DFT results

Ta2NbW3 (Cmmm), neutral antisite W on the Ta sublattice (site 2 of 3), supercell of 36 atoms; DFT (PBEsol); D(E) averaged from about 0.4 eV below to about 0.4 eV above EF 0.651 states/eV per atom
HfTa4C5 (I4/m), F substituting for C (next to 2 Hf and 4 Ta), 1 in 15; HSE06 hybrid DFT (remark: doubtful: it includes the strain energy of another functional's geometry); substitution energy -1.1 eV
h-boron nitride (P63/mmc), Fe-on-B substitution, 1 out of 24; rVV10 (remark: doubtful); calculated max. energy gap near EF 0.949 eV [experiment: undoped BN (hexagonal, P63/mmc): band gap = 5.96 eV (indirect)]
PuP (Fm-3m); SevenNet-0 (machine-learned potential); average volume per atom 23 Å3/atom [experiment: volume = 22.71 Å³/atom (diffraction)]